Calculated properties

Compound, Space group, System, observed, Theory, Result
Cs2TiWN4, I-4, -, -, r2SCAN+SOC, formation energy -1.00 eV/atom
scheelite LuO4V, -, -0.8% (001) biaxial strain, "unstrained LuO4V (I41/amd): volume = 12.80 Å³/atom (298 K, diffraction)", PET-OMAD-S+D3(BJ) (machine-learned potential), volume 10.9 Å³/atom
C6N4, P-43m, -, -, rVV10, shear modulus (Hill average) 327.9 GPa; Young's modulus (Hill average) 731.1 GPa; energy relative to the P21/c structure -150.7 meV/atom; Poisson's ratio (Hill average) 0.115; longitudinal speed of sound in a polycrystal 15.30 km/s
NaInTe, Cmcm, -, -, HSE, calculated band gap 0.47 eV